Calculated properties

| compound | symmetry | system | method | remark | result | experiment |
|---|---|---|---|---|---|---|
| Cu₂SnBr₆ | R-3 | P = 4 GPa | r²SCAN+D3(BJ) | without LO-TO splitting | ω_max(Γ) 230 1/cm | - |
| NiPtPd8Bi2 | C2/m | - | optB86b-vdW | - | volume per atom 16.1 Å³ per atom | - |
| LaScPt₂Zn | I-4m2 | - | rMS-RPBEl | - | formation energy from the elements -0.97 eV/atom | - |
| Ti₃NbMoAl₃ | P4mm | - | SevenNet-l3i5 (machine-learned potential) | doubtful: it relaxed to a cell whose proportions differ from the given one's by over 8% | formation energy from the elements -0.31 eV/atom | - |
| HfTi₂B₆ | P6/mmm | with the lattice vectors of HfZr₂B₆ | r2SCAN meta-GGA | - | bulk resistivity at room temperature 10.4 μΩ-cm | - |
| Mg2ZnN2 | I4/mmm | +1% uniaxial strain along [100] | TM | - | calculated E_gap 0.23 eV | - |
| MgHg₃S₃Te | Pmn2₁ | - | HSEsol | - | calculated E_gap 1.14 eV | - |
| BeZnGe2As4 | I-4 | +1% uniaxial strain along [110], other dimensions held | DFT (PBEsol) | - | calculated E_gap 0.48 eV | - |
| BaCaCu₂Zn₂ | P-3m1 | with the lattice vectors of BaCaAg₂Zn₂ | HSE06 hybrid DFT | - | lowest zone-centre optic mode frequency (negative when imaginary) 45.43 1/cm | - |
| theta-alumina | - | uniaxially strained by +2.4% along [100] | rMS-RPBEl | - | calculated smallest valence-to-conduction band gap at the same k-point 5.420 eV | unstrained Al2O3 (α (sapphire), R-3c): band gap 8.8 eV |
| LiVOsPb | F-43m | - | PET-MAD-S 1.6 (machine-learned potential) | - | C11 181.2 GPa; C12 138.2 GPa; C44 -13.23 GPa | - |
| CsLi₂CeCl₆ | R-3 | - | MACE-MPA-0 (machine-learned potential) | - | volume per atom 34.3 Å³ per atom | - |
| Na₂TlNbO₄ | I-42m | (001) biaxial strain, ε_∥ = -3%, ε_⊥ = 0 | HSE06 hybrid DFT | - | calculated smallest valence-to-conduction band gap at the same k-point 4.609 eV | - |
| AgAlSTe | I2₁2₁2₁ | - | rev-vdW-DF2 | - | volume per atom 25.9 Å³ per atom | - |
| SnSi₂ | I-4m2 | P = 4 GPa | PET-OMAD-S (machine-learned potential) | - | κ_l,avg (300 K) 22.08 W m-1 K-1; lattice thermal conductivity perpendicular to the c axis at 300 K 25.58 W m-1 K-1; average lattice thermal conductivity of the isotopically pure crystal at 300 K 23.82 W m-1 K-1 | - |
| Cd₃ZnSe₃Te | Cm | - | PET-OMAD-S (machine-learned potential) | without LO-TO splitting | ω_max(Γ) 195 1/cm | - |
| ZrRhAl₂ | Cmcm | - | DFT (PBEsol) | - | bulk modulus 143 GPa | - |
| marcasite-type iron diselenide | Pnnm | (010) biaxial strain, ε_∥ = +3%, ε_⊥ = 0 | HSE06 hybrid DFT | - | calculated smallest valence-to-conduction band gap at the same k-point 2.075 eV | - |
| BaCuGe₂ | R-3m | with the lattice vectors of BaPdGe₂ | DFT (PBEsol) | - | phonon-limited basal-plane resistivity at 300 K 54.74 μΩ-cm; ρ_c (phonon-limited, 300 K) 99.78 μΩ-cm; λ_ep 1.192; conduction-electron mean free path at 300 K 3.037 nm | - |
| Ga₂In₂TeS₃Se₂ | P1 | - | GW (G0W0@r²SCAN) | - | calculated smallest valence-to-conduction band gap at the same k-point 2.376 eV | - |
| Co₂Ni₂GePb | P4mm | - | r2SCAN meta-GGA | without LO-TO splitting | ω_max(Γ) 297 1/cm | - |
| hexagonal diamond silicon | - | -0.75% (0001) biaxial strain | SCC-DFTB (tight binding) | without LO-TO splitting | ω_max(Γ) 512 1/cm | unstrained Si (4-layer polytype, P63/mmc): highest zone-centre phonon 516 cm⁻¹ (powder, Raman at room temperature) |
| RuNi2Si3 | P4/mmm | - | DFT (PBEsol) | - | formation energy from the elements -0.49 eV/atom | - |
| anti-ReO3 copper nitride | - | +0.75% (001) biaxial strain | WC | - | calculated smallest valence-to-conduction band gap at the same k-point 0.717 eV | Cu3N (Pm-3m): smallest direct gap 2.22 eV (film, deposited at N2 flow ratio 0.7, 5.0 Pa, Tauc plot) |